formula & space group & functional & volume [Å³ per atom] & observed \\
\hline
Mg$_{20}$Zr$_{9}$WO$_{40}$ & C2/m, No. 12 & DFT-r2SCAN & 12.8 & - \\
La4CuAl3O12 & C2/c & DFT-r2SCAN & 11.1 & - \\
Sn$_{3}$O$_{4}$F$_{4}$ & P$\bar{4}$m2, No. 115 & r²SCAN+rVV10 & 12.8 & - \\
TiO$_{2}$ (titanium dioxide) & Cm, No. 8 & DFT-r2SCAN & 11.6 & TiO2 (P42/mnm): volume = 10.41 Å³/atom (diffraction) \\
Si24O48(O2) & P4/mmm & DFT-r2SCAN & 22.8 & - \\
CsNa$_{5}$Lu$_{10}$O$_{18}$ & C2/m, No. 12 & DFT-r2SCAN & 15.3 & - \\
Gd$_{2}$Cr$_{3}$O$_{12}$ & Pba2, No. 32 & DFT-r2SCAN & 15.6 & - \\
Ta$_{4}$BC$_{3}$ & Pm$\bar{3}$m, No. 221 & DFT-r2SCAN & 11.3 & - \\
PdO2 & Pnnm & r²SCAN+rVV10 & 10.9 & - \\
La2ThHfO7 & Cmcm & r²SCAN+rVV10 & 15.0 & - \\
BaSrBi$_{6}$ & Fm$\bar{3}$m, No. 225 & r²SCAN+rVV10 & 32.6 & - \\
ScNbCN & R3m, No. 160 & DFT-r2SCAN & 11.3 & - \\
Sr$_{2}$La$_{2}$Sc$_{2}$GeSiO$_{12}$ & R3, No. 146 & DFT-r2SCAN & 11.8 & - \\
Sr4Ti5O14 & C2/m & r²SCAN+U & 11.9 & - \\
beta-zinc pyrovanadate & - & DFT-r2SCAN & 12.1 & volume = 12.71 Å³/atom (diffraction) \\
BiCuSI2 & P3m1 & r²SCAN+rVV10 & 30.4 & - \\